Within PBEsol, a sheet of ordered HfS0.5Se1.5 is found to have a mean nearest-neighbour (NN) spacing of 2.590 Å, an out-of-plane distance between the outermost atoms of 3.182 Å, a lattice parameter a of 3.681 Å, a unit-cell edge length b of 6.372 Å and an average nearest-neighbor distance at the 6-coordinate Hf site of 2.624 Å.
AgNO2 (Imm2) was studied in LDA, where its V/N equals 12.2 A^3/atom. In experiments on it, the volume is 14.10 Å³/atom (diffraction).